DFT results

AlGa2InSb4(11-20) (No. 156), thickness t = 4.4 Å / LDA / conduction band minimum below the vacuum level: 3.96 eV
ZnSnO3 (zinc metastannate) (No. 12), (100) face, thickness t = 6.3 Å / PBE+D3 / conduction band minimum below the vacuum level: 5.66 eV
Ga2InP2Sb(11-20) (No. 156), thickness t = 8.1 Å / GGA-PBEsol / conduction band minimum below the vacuum level: 4.07 eV
alpha-germanium selenide, sheet, 3L / LDA / conduction band minimum below the vacuum level: 3.88 eV [experimental value: GeSe (Pnma): electron affinity = 4.27 eV (ionisation energy less the band gap)]
CNH6F (No. 160), sheet, 1 layer thick / r²SCAN+D3(BJ) (remark: doubtful) / conduction band minimum below the vacuum level: 2.49 eV
ilmenite NaSbO3 (R-3), (11-20) surface, 5.3 Å film / GGA-PBEsol (remark: doubtful: the cells may differ in a second way, such as a distortion that only some of them made, so their differences needn't come from the stated change) / conduction band minimum below the vacuum level: 4.53 eV
Ge2SbAlS5 (P3m1), sheet, 1 layer / rev-vdW-DF2 (remark: doubtful) / conduction band minimum below the vacuum level: 4.39 eV
Ge2PBr (No. 31), sheet, 1 layer thick / LDA / conduction band minimum below the vacuum level: 4.42 eV